Calculated properties

Within SevenNet-0 (machine-learned potential), Hg1 Pb1 Sc4 [P-6m2] is found to have an elastic stiffness c44 of 9.07 GPa. Within PET-OMat-S (machine-learned potential), Ga4 La1 Rh6 Y1 [P6/mmm] is found to have an elastic stiffness c44 of 69.91 GPa, a Hill-averaged Poisson ratio of 0.281, a polycrystalline longitudinal elastic wave velocity v_l of 5.189 km s⁻¹, a polycrystalline shear wave velocity of 2.865 km s⁻¹ and a θ_D^el of 365.6 K. Within PET-OMAD-S (machine-learned potential), Sc2GaN3 [I4/mmm] (on the lattice of Sc2InN3) is found to have an elastic stiffness c44 of 141.2 GPa, a Hill-averaged Poisson ratio of 0.188, a polycrystalline longitudinal elastic wave velocity v_l of 7.596 km s⁻¹, a polycrystalline shear wave velocity of 4.711 km s⁻¹ and a θ_D^el of 682.5 K. Within EAM (force field), TiWAl10 [P312] is found to have an elastic stiffness c44 of 15.37 GPa, a Hill-averaged Poisson ratio of 0.358, a polycrystalline longitudinal elastic wave velocity v_l of 4.852 km s⁻¹, a polycrystalline shear wave velocity of 2.279 km s⁻¹ and a θ_D^el of 296.9 K. Within PET-OMat-S (machine-learned potential), ScTaGe2Te2 [P4mm] is found to have an elastic stiffness c44 of 63.30 GPa. Within PET-OMat-S (machine-learned potential), Al3 Cu1 Ni3 Pt1 [P4mm] is found to have an elastic stiffness c44 of 109.8 GPa, a Hill-averaged Poisson ratio of 0.341, a polycrystalline longitudinal elastic wave velocity v_l of 5.330 km s⁻¹, a polycrystalline shear wave velocity of 2.616 km s⁻¹ and a θ_D^el of 377.5 K. Within PET-MAD-S 1.6+D3(BJ) (machine-learned potential), ScAl2F9 [P4/mmm] is found to have an elastic stiffness c44 of 32.95 GPa, a Hill-averaged Poisson ratio of 0.275, a polycrystalline longitudinal elastic wave velocity v_l of 8.405 km s⁻¹, a polycrystalline shear wave velocity of 4.684 km s⁻¹ and a θ_D^el of 654.8 K. K2Ag2SeTe [P4mm] was studied in PET-OMat-S (machine-learned potential), where its elastic stiffness c44 equals 11.80 GPa. C6 Si5 Zr1 [P3m1] was studied in SevenNet-0 (machine-learned potential) (remark: doubtful: the cell is unstable against strain in DFT), where its elastic stiffness c44 equals 43.85 GPa, its Hill-averaged Poisson ratio equals 0.329, its polycrystalline longitudinal elastic wave velocity v_l equals 9.127 km s⁻¹, its polycrystalline shear wave velocity equals 4.606 km s⁻¹ and its θ_D^el equals 683.7 K. Within PET-OMat-S (machine-learned potential), SnSi4C5 [R3m] is found to have an elastic stiffness c44 of 132.1 GPa, a Hill-averaged Poisson ratio of 0.170, an empirically predicted hardness H_V of 22.75 GPa, a polycrystalline longitudinal elastic wave velocity v_l of 9.540 km s⁻¹, a polycrystalline shear wave velocity of 6.014 km s⁻¹ and a θ_D^el of 870.4 K. Ge1 Ru6 Si2 [P-62m] was studied in MACE-MPA-0 (machine-learned potential), where its elastic stiffness c44 equals 122.7 GPa, its Hill-averaged Poisson ratio equals 0.346, its polycrystalline longitudinal elastic wave velocity v_l equals 6.152 km s⁻¹, its polycrystalline shear wave velocity equals 2.987 km s⁻¹ and its θ_D^el equals 415.4 K. Within MACE-MPA-0 (machine-learned potential), Hf3 N5 V2 [R-3m] is found to have an elastic stiffness c44 of 118.1 GPa, a Hill-averaged Poisson ratio of 0.294, a polycrystalline longitudinal elastic wave velocity v_l of 5.955 km s⁻¹, a polycrystalline shear wave velocity of 3.215 km s⁻¹ and a θ_D^el of 486.8 K. hcp titanium was studied in EAM (force field), where its elastic stiffness c44 equals 52.42 GPa, its Hill-averaged Poisson ratio equals 0.309, its polycrystalline longitudinal elastic wave velocity v_l equals 6.267 km s⁻¹, its polycrystalline shear wave velocity equals 3.297 km s⁻¹ and its θ_D^el equals 421.4 K. Experiment gives Ti (P63/mmc) a C44 of 46.7 GPa (hcp), a Poisson's ratio of 0.34 (>99% purity), a longitudinal speed of sound of 5.99 km/s (298 K), a transverse speed of sound of 3.19 km/s and a Debye temperature of 430 K (approximate value). Within GGA-PBEsol, cubic perovskite SrFeO3 [Pm-3m] is found to have an elastic stiffness c44 of 110.3 GPa, a maximum local spin moment of 2.780 Bohr magnetons, a Hill-averaged Poisson ratio of 0.248, a polycrystalline longitudinal elastic wave velocity v_l of 7.241 km s⁻¹, a polycrystalline shear wave velocity of 4.190 km s⁻¹ and a θ_D^el of 623.9 K. When SrFeO3 (Pm-3m) is measured, the ordered moment is 2.96 μB (cubic perovskite, single crystal, for Fe, 2 K, single-crystal neutron diffraction). Within EAM (force field), Co1 Ni2 Pt1 [R-3m] is found to have an elastic stiffness c44 of 54.86 GPa, a Hill-averaged Poisson ratio of 0.353, a polycrystalline longitudinal elastic wave velocity v_l of 4.492 km s⁻¹, a polycrystalline shear wave velocity of 2.141 km s⁻¹ and a θ_D^el of 314.2 K. As1 W1 [I4₁md] was studied in PET-OMAD-S (machine-learned potential), where its elastic stiffness c44 equals 74.39 GPa. Within MACE-MPA-0 (machine-learned potential), Fe1 Pd4 [R-3m] is found to have an elastic stiffness c44 of 48.42 GPa, a Hill-averaged Poisson ratio of 0.338, a polycrystalline longitudinal elastic wave velocity v_l of 4.599 km s⁻¹, a polycrystalline shear wave velocity of 2.273 km s⁻¹ and a θ_D^el of 308.4 K. Within PET-OMat-S (machine-learned potential), Cr1 Mo1 N2 [P-3m1] is found to have an elastic stiffness c44 of 246.6 GPa. Cu8 S5 Se3 [P3m1] was studied in PET-OMat-S (machine-learned potential), where its elastic stiffness c44 equals 11.81 GPa. S4 Se2 Sn2 Ti1 [P-3m1] was studied in PET-MAD-S 1.6+D3(BJ) (machine-learned potential), where its elastic stiffness c44 equals 10.28 GPa and its Hill-averaged Poisson ratio equals 0.249. Within PET-MAD-S 1.6 (machine-learned potential), As2 B5 N1 P2 [R3m] is found to have an elastic stiffness c44 of 128.1 GPa. Within PET-MAD-S 1.6 (machine-learned potential), N4 Nb2 Ta1 Ti1 [P3m1] is found to have an elastic stiffness c44 of 175.9 GPa, a Hill-averaged Poisson ratio of 0.195, a polycrystalline longitudinal elastic wave velocity v_l of 7.304 km s⁻¹, a polycrystalline shear wave velocity of 4.498 km s⁻¹ and a θ_D^el of 677.8 K. Within DFT-LDA, In4TeSeS2 [P3m1] is found to have an elastic stiffness c44 of 11.58 GPa and a Hill-averaged Poisson ratio of 0.279. L12-ordered NiPt₃ was studied in GGA-PBE (remark: not the ground state), where its elastic stiffness c44 equals 100.8 GPa and its maximum local spin moment equals 0.767 Bohr magnetons. Within SevenNet-0 (machine-learned potential), wurtzite BeS [P63mc] is found to have an elastic stiffness c44 of 43.87 GPa. Within PET-OMAD-S (machine-learned potential), N2 Nb1 Ta1 [P-6m2] is found to have an elastic stiffness c44 of 184.3 GPa, a Hill-averaged Poisson ratio of 0.239, a polycrystalline longitudinal elastic wave velocity v_l of 6.926 km s⁻¹, a polycrystalline shear wave velocity of 4.057 km s⁻¹ and a θ_D^el of 608.5 K. Within r²SCAN, CsCl-type cobalt monoaluminide is found to have an elastic stiffness c44 of 163.0 GPa, a Hill-averaged Poisson ratio of 0.225, a polycrystalline longitudinal elastic wave velocity v_l of 7.715 km s⁻¹, a polycrystalline shear wave velocity of 4.594 km s⁻¹ and a θ_D^el of 676.1 K. Experiment gives it a Debye temperature of 630 K (calorimetric, adiabatic low-temperature calorimetry). Within EAM (force field), TiWAl2 [I4/mmm] is found to have an elastic stiffness c44 of 35.96 GPa and a Hill-averaged Poisson ratio of 0.400. Within GGA-PBE, Hg2 S1 Se1 [P3m1] (remark: doubtful) is found to have an elastic stiffness c44 of 11.68 GPa, a Hill-averaged Poisson ratio of 0.365, a polycrystalline longitudinal elastic wave velocity v_l of 2.949 km s⁻¹, a polycrystalline shear wave velocity of 1.358 km s⁻¹ and a θ_D^el of 148.1 K. Within PET-OMat-S (machine-learned potential), Ti4MoCAs4 [P3m1] is found to have an elastic stiffness c44 of 82.02 GPa, a Hill-averaged Poisson ratio of 0.307, a polycrystalline longitudinal elastic wave velocity v_l of 5.790 km s⁻¹, a polycrystalline shear wave velocity of 3.054 km s⁻¹ and a θ_D^el of 407.6 K. Hf1 N3 Si1 Zr1 [P3m1] was studied in SevenNet-l3i5 (machine-learned potential), where its elastic stiffness c44 equals 109.8 GPa, its Hill-averaged Poisson ratio equals 0.297, its polycrystalline longitudinal elastic wave velocity v_l equals 6.444 km s⁻¹, its polycrystalline shear wave velocity equals 3.461 km s⁻¹ and its θ_D^el equals 523.7 K. B1 In2 P1 Sb2 [P3m1] was studied in PET-OMAD-S (machine-learned potential), where its elastic stiffness c44 equals 23.38 GPa, its Hill-averaged Poisson ratio equals 0.313, its empirically predicted hardness H_V equals 3.798 GPa, its polycrystalline longitudinal elastic wave velocity v_l equals 4.065 km s⁻¹, its polycrystalline shear wave velocity equals 2.121 km s⁻¹ and its θ_D^el equals 240.1 K.